Calculated properties

r2SCAN gives LuYBi2 (space group R-3m) an E_f of -1.02 eV/atom.
In experiments on CdGa2O4 (Fd-3m), the formation enthalpy is -1356 kJ/mol (298 K, Kubaschewski's thermochemical tables). r2SCAN+rVV10 predicts that spinel CdGa2O4 (space group #227) has an E_f of -1.92 eV/atom.
r2SCAN predicts that Hf2GeO6 (space group #13) has an E_f of -3.11 eV/atom.
r2SCAN+rVV10 gives TlAgF2 (space group #15) an E_f of -1.53 eV/atom.